1. Te₃As₄ (R-3m): r2SCAN+D3(BJ) volume 25.8 Å^3/atom
2. Ge₄Si₅C₃ (Pm), at 8 GPa: PBEsol volume 14.8 Å^3/atom
3. C9H5N (P-1), at 1.5 GPa: rVV10 volume 9.8 Å^3/atom [experiment: C9H5N (P-1) at ambient pressure: volume 11.28 Å³/atom (120 K, diffraction)]
4. CdSnSb2 (Pmn21): r2SCAN volume 35.2 Å^3/atom
5. CrB3 (R-3m): rSCAN volume 7.9 Å^3/atom
6. Mo₂CuZnO₈ (P-1), at 16 GPa: MACE-MPA-0 (machine-learned potential) volume 10.4 Å^3/atom
7. ScCd₂CuTe₄ (Fmm2): PBEsol volume 31.8 Å^3/atom
8. Bi₃Se₄ (R-3m): rev-vdW-DF2 volume 29.1 Å^3/atom [experiment: volume 29.67 Å³/atom (diffraction)]
9. cyclohexasulfur (sulfur): PET-OMAD-S+D3(BJ) (machine-learned potential) volume 20.0 Å^3/atom [experiment: volume 23.56 Å³/atom (183 K, diffraction)]
10. Au2HgSiS2Se2 (Fmm2): r2SCAN0 volume 23.4 Å^3/atom
11. HfAl2F8 (C2/m), -1% biaxial strain in the (010) plane: PBEsol volume 13.4 Å^3/atom
12. Al₇Ir₂Ca (I4/mmm): PET-OMat-S (machine-learned potential) volume 18.2 Å^3/atom
13. Sn₂PbMgTe₄ (Cmmm): PET-OMAD-S (machine-learned potential) volume 30.2 Å^3/atom
14. Cs2MgSnSe4 (I-42m): WC volume 31.9 Å^3/atom
15. Mg2C3 (Pnnm): HSE06 volume 12.5 Å^3/atom
16. C₁₀H₈ClN₃ (P-1): LDA volume 9.3 Å^3/atom [experiment: volume 10.36 Å³/atom (100 K, diffraction)]